Calculated properties

Calculations on Ge6 Hf4 Ni7 (space group Im-3m) (+1.6% uniaxial strain parallel to [001]) with DFT (LDA) yield a D(E) averaged from about 0.4 eV below to about 0.4 eV above EF of 0.736 states/eV per atom.
With r²SCAN+rVV10, we obtain for InS (space group P63/mmc) (started as NiAs type) a volume of 22.1 Å³ per atom. As measured, InS (Pnnm) has a volume of 23.29 Å³/atom (diffraction).
With DFT-PBE, we obtain for Co1 Cu4 In1 (space group Cmc21) an E_form of 0.17 eV per atom.
With PET-OMat-S (machine-learned potential), we obtain for Cd1 Te2 Zn1 (space group P3m1) a volume of 32.9 Å³ per atom.